According to PET-MAD-S 1.6 (machine-learned potential), Au2Al3 in P-3m1 has a VRH shear modulus G of 29.12 GPa, a VRH Young's modulus of 79.37 GPa, a C11 of 167.8 GPa, a C12 of 82.76 GPa, a C13 of 62.65 GPa and a C33 of 129.9 GPa.
According to PBEsol, Ti2TaNbGe2 in P-4m2 has a volume of 16.7 Å³/atom.
According to RS-DDH, CdBa2B2O6 in No. 12 (ε_[010] = +1%, uniaxial) has a computed smallest direct gap of 6.204 eV.
According to PBEsol, Ag3Ni2 in No. 166 has a C13 of 96.54 GPa, a C33 of 246.8 GPa, a C44 of 43.49 GPa, a ν_VRH of 0.344, a polycrystalline longitudinal elastic wave velocity vl of 4.631 km/s and a S-wave velocity of the polycrystalline material of 2.260 km/s.
At the evGW0@r2SCAN level, Al3PAsSb in No. 21 (ε_[010] = -1%, uniaxial) shows a computed smallest direct gap of 1.739 eV.
According to r²SCAN, SiSe2 in No. 43 (same cell size and shape as GeSe2) has a lowest zone-centre optic mode frequency (negative when imaginary) of 24.95 cm-1.
According to HSE06, Ag3CuMg4Sb4 in No. 215 (remark: doubtful: it includes the strain energy of another functional's geometry) has a formation energy per atom of -0.30 eV atom⁻¹.
At the r2SCAN+rVV10 level, AuNi2W in No. 123 shows a product of resistivity and electron mean free path in the ab plane of 7.786 10⁻¹⁶ Ω m² and a ρ0λ along c of 10.35 10⁻¹⁶ Ω m².
At the PET-MAD-S 1.6 (machine-learned potential) level, Ta5NbSi2 in P-4m2 shows a VRH shear modulus G of 72.23 GPa, a VRH Young's modulus of 190.0 GPa, a highest Γ-point phonon frequency of the simulation cell of 278.9 cm-1, a ν_VRH of 0.315, a polycrystalline longitudinal elastic wave velocity vl of 4.512 km/s and a S-wave velocity of the polycrystalline material of 2.343 km/s.
At the PBEsol level, AlAgTeSe in No. 6 shows a volume of 27.1 Å³/atom.
At the LAK level, OsSb2 in Pnnm shows a formation energy per atom of -0.03 eV atom⁻¹. Measurements on it find a formation enthalpy of -22.2 kJ/mol (powder, high-temperature direct synthesis calorimetry).
According to r²SCAN, CoIrRuNb in No. 47 has an a-axis length of 3.767 Å, a b-axis length of 3.796 Å, a c lattice constant of 3.856 Å, a calculated density of 13.40 g/cc and a mean NN distance of 2.674 Å.
According to HSE06, Mg2Zn2Se3Te in Pm has a computed smallest direct gap of 2.410 eV.
According to r²SCAN, ordered Na0.5Li1.5SrSe2 in No. 8 has an εs of 9.3.
According to optB88-vdW, Cd5La in No. 191 has a volume of 24.6 Å³/atom.
According to PBEsol+DMFT, Sc2NbZn in P4/mmm (-2.4% biaxial strain in the (100) plane) has a largest lasting magnetic moment of any d shell in the paramagnetic regime of 0.147 μ_B, a maximum equal-time d-shell moment of 1.796 μ_B and a quasi-particle mass in units of the bare band mass of 1.051.